Simulation summary

trigonal FeC₆Ge₂N₆ (P3̄, no. 147); rev-vdW-DF2 (remark: doubtful: the cell's symmetry or starting geometry may have kept it from a lower structure); cell volume per atom: 16.0 Å3/atom
monoclinic In₂Al₂Ga₂Te₅Se (Cm, no. 8); MACE-MPA-0+D3(BJ) (machine-learned potential); cell volume per atom: 31.0 Å3/atom
tetragonal GeS₂ (P4₂/nmc, no. 137); r2SCAN+D3(BJ); cell volume per atom: 22.2 Å3/atom [experiment: GeS2 (I-42d): volume = 22.88 Å³/atom (diffraction)]
C28H22O2S4 (P21/c), at 4 GPa; rVV10; cell volume per atom: 9.0 Å3/atom [experiment: C28H22O2S4 (P21/c) at ambient pressure: volume = 10.96 Å³/atom (173 K, diffraction)]
rhombohedral Cd₃HgS₂Se₂ (R3m, no. 160); r²SCAN; cell volume per atom: 27.3 Å3/atom
Al8As7Sb (R3); LDA; cell volume per atom: 21.2 Å3/atom
tetragonal CaMo₂O₄ (I4₁/amd, no. 141); SCAN+rVV10; cell volume per atom: 11.9 Å3/atom
monoclinic CaPb₃Ge₂O₈ (C2, no. 5), ε_[010] = -0.5%, uniaxial; r2SCAN+SOC; cell volume per atom: 15.2 Å3/atom
orthorhombic MnNi₃ (Pmmn, no. 59); SevenNet-0 (machine-learned potential); cell volume per atom: 11.2 Å3/atom [experiment: MnNi3 (Pm-3m): volume = 11.60 Å³/atom (diffraction)]
cubic CrRh₃ (Pm3̄m, no. 221), -1% (001) biaxial strain; LDA; cell volume per atom: 12.7 Å3/atom
U4ReOsAl6 (P-3m1); GGA-PBEsol; cell volume per atom: 17.6 Å3/atom
In3Ag2Co2Sb3 (P3m1), -3.6% uniaxial strain along [1-100]; r²SCAN; cell volume per atom: 21.1 Å3/atom
tetragonal Li₂Bi₂ZrO₄Se₂ (I4/mmm, no. 139); rev-vdW-DF2; cell volume per atom: 15.6 Å3/atom
cubic LaFe₃O₄ (Pm3̄n, no. 223); r²SCAN; cell volume per atom: 12.2 Å3/atom
Fe7Co3 (P3m1); MACE-MPA-0 (machine-learned potential); cell volume per atom: 11.9 Å3/atom
orthorhombic Ti₂TaAlIr₄Co₈ (Fmm2, no. 42); MACE-MPA-0 (machine-learned potential); cell volume per atom: 12.8 Å3/atom
cubic Co₃PtAl₄ (Im3̄m, no. 229); GGA-PBEsol; cell volume per atom: 12.2 Å3/atom
hcp Kr; MACE-MPA-0+D3(BJ) (machine-learned potential); cell volume per atom: 50.4 Å3/atom
hexagonal Sc₃O (P6₃22, no. 182); GGA-PBEsol; cell volume per atom: 17.3 Å3/atom
hexagonal AuCuFe₂O₄ (P6̄m2, no. 187); SevenNet-l3i5 (machine-learned potential); cell volume per atom: 12.3 Å3/atom
tetragonal CaIn₂Sb (P4/mmm, no. 123); r2SCAN+SOC; cell volume per atom: 27.1 Å3/atom
trigonal Hf₄ZrS₉Te (P3m1, no. 156), +1% (0001) biaxial strain; rev-vdW-DF2; cell volume per atom: 23.3 Å3/atom
tetragonal Ti₅In₄Ga (P4/mmm, no. 123), ε_[110] = +3%, uniaxial; GGA-PBEsol; cell volume per atom: 17.9 Å3/atom
rhombohedral Sn₃Si₄Ge₇ (R3m, no. 160), ordered, space group R3m, 14% unlike pairs; PET-OMat-S (machine-learned potential); cell volume per atom: 25.2 Å3/atom
C4H10NO5Re (Pca21), at 1.5 GPa; HSE06+D3; cell volume per atom: 8.7 Å3/atom [experiment: C4H10NO5Re (Pca21) at ambient pressure: volume = 9.40 Å³/atom (100 K, diffraction)]
TiV2CrC4 (R3m); r²SCAN (remark: doubtful: a missing or small moment may come from starting with too little spin, or none); cell volume per atom: 9.1 Å3/atom
cubic InGeTe₂ (Fd3̄m, no. 227); r²SCAN; cell volume per atom: 28.4 Å3/atom
orthorhombic Lu₂Pt₃Pd₃ (Pmmm, no. 47); LAK; cell volume per atom: 17.6 Å3/atom
rhombohedral CsIH₆ (R3̄m, no. 166); rSCAN; cell volume per atom: 19.5 Å3/atom
tetragonal Zr₄Ir₄FeCoNi₂Al₄ (I4̄2m, no. 121), +4.5% (001) biaxial strain; GGA-PBEsol; cell volume per atom: 15.3 Å3/atom
C8H10 (P21/c); rVV10; cell volume per atom: 8.5 Å3/atom [experiment: volume = 9.18 Å³/atom (160 K, diffraction)]
rhombohedral Cd₅S₄Se (R3m, no. 160), -0.5% (0001) biaxial strain; r²SCAN; cell volume per atom: 26.0 Å3/atom